DFT results

| Crystal | Symmetry | Case | Theory | Remark | Computed energy band gap [eV] | experiment |
|---|---|---|---|---|---|---|
| InSiTe$_{3}$ | P$\bar{3}$1m, no. 162 | +2.4% biaxial strain in the (0001) plane | HSE06+D3 | - | 1.0 | - |
| MgHfO3 | R3c | on the lattice of MgTiO3 | TPSS | - | 5.6 | - |
| In2GaNAs2 | I-4m2 | - | r2SCAN | - | 0.0 | - |
| Zr3In3Al2 | P-62m | - | HSE06 | - | 0.0 | - |
| molybdenum phosphide MoP | Cmcm, no. 63 | on the lattice of CrP | PBEsol+DMFT | - | 0.0 | unstrained MoP (P-6m2): band gap 0 eV (a metal, no gap) |
| rubidium chromium fluoride RbCrF$_{6}$ | R$\bar{3}$, no. 148 | - | TASK | doubtful: the gap is so narrow that the bands may be crossed or inverted | 0.1 | - |
| CNZr$_{3}$ | R$\bar{3}$, no. 148 | - | BLYP | - | 0.0 | - |
| Co-Ni-Pt-Ga compound Co$_{4}$NiPtGa$_{6}$ | I4/mmm, no. 139 | at 15 GPa | r2SCAN | - | 0.0 | - |